Within GGA-PBEsol, MnCoFe6 in #25 is found to have a lattice constant a of 3.863 Å, a lattice constant b of 4.883 Å, a lattice constant c of 4.233 Å, a density of 9.336 g/cm³, a mean distance to the nearest neighbour of 2.388 Å and a shortest distance from Mn to its first shell of neighbours of 2.395 Å. Within GGA-PBEsol, strontium selenide in #225 (in the CaSe lattice) is found to have a mean electronic relative permittivity of 6.050, a long-wavelength refractive index (mean over directions) of 2.460 and a birefringence (extraordinary less ordinary index) of 0.000. Measurements on unstrained SrSe (rock salt (B1), Fm-3m) find an electronic permittivity of 4.33. Within r²SCAN, SrZrO3 in P4/mbm is found to have a volume of 14.0 Å³ per atom. Experimentally, SrZrO3 (Pnma) has a volume of 13.79 Å³/atom (diffraction). Within LDA, Fe3CoPtNi in #156 (-0.75% (0001) biaxial strain) is found to have a strain normal to the (0001) plane of 0.443 %. Within GGA-PBE, YGa2N3 in #164 is found to have a hole mass (harmonic mean over directions) of 0.684 m_e, a shear modulus (Hill average) of 71.91 GPa, a Young's modulus (Hill average) of 189.9 GPa, an elastic constant C11 of 321.1 GPa and an elastic constant C12 of 123.8 GPa. Within GGA-PBE, Cd2InP in #63 is found to have a lowest optical phonon at the zone centre (negative if imaginary) of 19.87 cm⁻¹. NaLaSn2O6 in #123 was studied in GGA-PBEsol (remark: doubtful), where its hole mass (harmonic mean over directions) equals 2.041 m_e. Within LDA (VWN), YNbSe2Te2 in #187 (external pressure of 6 GPa) is found to have a theoretical band gap of 0.00 eV.